Simulation summary

PET-OMAD-S+D3(BJ) (machine-learned potential) run on rhombohedral In5Sb4Bi (R3m, no. 160), +1.5% uniaxial strain along [0001] finished: atomic volume = 34.2 Å3/atom
SCAN run on tetragonal CaPbNb2O6 (P4mm, no. 99) (remark: doubtful: it includes the strain energy of another functional's geometry) finished: enthalpy of formation = -2.52 eV per atom
PBE+D3(BJ) run on monoclinic ScSbSeTe2 (P2_1/m, no. 11), -1.5% biaxial strain in the (001) plane finished: CBM effective mass = 0.65 m0
r2SCAN+D3(BJ) run on tetragonal SiSe2 (I-42d, no. 122) finished: atomic volume = 25.5 Å3/atom [experiment: SiSe2 (Ibam): volume 28.25 Å³/atom (diffraction)]
GGA-PBEsol run on orthorhombic LiScSe2 (Pna2_1, no. 33), on the lattice of LiInSe2 finished: CBM effective mass = 2.68 m0
GGA-PBEsol run on orthorhombic AgH2OCl (Cmcm, no. 63) finished: enthalpy of formation = -0.77 eV per atom
LAK run on LiScF4 (R-3m), +4.5% shear strain between [0001] and [1-100] finished: calculated band gap = 6.61 eV
GGA-PBEsol run on kesterite-type Cu2ZnSnS4, -2.25% uniaxial strain along [001] finished: strain averaged over the two transverse directions = 0.895 %
GGA-PBEsol run on tetragonal Hf2AgCd (P4mm, no. 99) finished: Debye temperature from elastic constants = 254.4 K
HSE run on monoclinic Cs2Ni2Cl3I3 (Cm, no. 8), +1% uniaxial strain along [001] finished: magnetic moment per atom = 0.40 Bohr magnetons per atom
PW91 run on tetragonal Pb2ZrTiO6 (P4mm, no. 99) (remark: doubtful: it includes the strain energy of another functional's geometry) finished: energy relative to the I4mm phase = -10.39 meV/atom
GGA-PBE run on trigonal BaCd2PSb (P3m1, no. 156) (remark: doubtful: it includes the strain energy of another functional's geometry) finished: enthalpy of formation = -0.54 eV per atom
GGA-PBEsol run on orthorhombic Co7Ni (Pmm2, no. 25) finished: magnetic moment per atom = 1.45 Bohr magnetons per atom
GGA-PBE run on tetragonal AlAsO4 (I-4, no. 82), +1.6% biaxial strain in the (001) plane, other dimensions held finished: total energy per atom referenced to zero strain = 1.258 meV/atom, direction-averaged in-plane stress σip (positive for tension) = 0.745 GPa
HSE06@PBE run on hexagonal AlBN2 (P-6m2, no. 187), at 6 GPa finished: calculated band gap = 3.38 eV
PBE0 run on tetragonal SrCa2F6 (I4/mmm, no. 139), -2% biaxial strain in the (001) plane finished: calculated direct gap Eg,dir = 9.927 eV
GGA-PBEsol run on AgSe (F-43m) finished: atomic volume = 24.9 Å3/atom
EAM (force field) run on monoclinic Zr2Ti2CoPt (C2/m, no. 12), -2% biaxial strain in the (100) plane finished: total energy per atom referenced to zero strain = 7.423 meV/atom, direction-averaged in-plane stress σip (positive for tension) = -3.469 GPa
LDA (VWN)+SOC run on V2MoRu (Fm-3m), at 4.5 GPa (remark: doubtful) finished: Fermi velocity averaged over the Fermi surface = 2.946 10⁵ m/s
GGA-PBEsol run on Pb2SrZr3O9 (P4/mmm) (remark: doubtful: it includes the strain energy of another functional's geometry) finished: enthalpy of formation = -2.78 eV per atom
r²SCAN run on orthorhombic SrCaRu2O6 (Imm2, no. 44), +1% uniaxial strain along [100] finished: magnetic moment per atom = 0.40 Bohr magnetons per atom
PET-OMat-S (machine-learned potential) run on C15 LaNi2 (Fd-3m, no. 227), -0.5% biaxial strain in the (110) plane finished: total energy per atom referenced to zero strain = 0.302 meV/atom, direction-averaged in-plane stress σip (positive for tension) = -0.595 GPa
GGA-PBE run on V2Se5 (Pmmn) finished: magnetic moment per atom = 0.12 Bohr magnetons per atom
PET-OMat-S+D3(BJ) (machine-learned potential) run on trigonal ordered Cd0.5Hg0.5Te (P3m1, no. 156), -2% biaxial strain in the (0001) plane finished: total energy per atom referenced to zero strain = 5.992 meV/atom, direction-averaged in-plane stress σip (positive for tension) = -1.414 GPa
r²SCAN run on rhombohedral CrSnO3 (R3, no. 146) (remark: not the ground state; doubtful: it includes the strain energy of another functional's geometry) finished: enthalpy of formation = -1.79 eV per atom
HSE run on monoclinic Ga3Al3Sb3Bi2As (Cm, no. 8), at 3 GPa finished: calculated direct gap Eg,dir = 1.056 eV
LDA run on orthorhombic TaNb2N3 (Cmcm, no. 63), Cmcm order with 44% unlike pairs (remark: doubtful: it includes the strain energy of another functional's geometry) finished: enthalpy of formation = -1.53 eV per atom
GGA-PBEsol run on tetragonal In2Al5As7 (I-4m2, no. 119), +3% biaxial strain in the (110) plane, other dimensions held finished: CBM effective mass = 0.05 m0
GGA-PBE run on monoclinic ordered W0.5Mo0.5O3 (P2_1, no. 4), +1% biaxial strain in the (001) plane (remark: doubtful) finished: orientationally averaged effective hole mass (harmonic average) = 1.922 m0
PBE+U run on CsFeCrF6 (Imma) finished: enthalpy of formation = -2.98 eV per atom
PET-OMat-S (machine-learned potential) run on tetragonal Ni5B (I4/mmm, no. 139) finished: atomic volume = 10.4 Å3/atom
GGA-PBE run on rhombohedral Sr14Fe3As12 (R3, no. 146) finished: length of lattice vector a = 13.01 Å, cell length c = 17.34 Å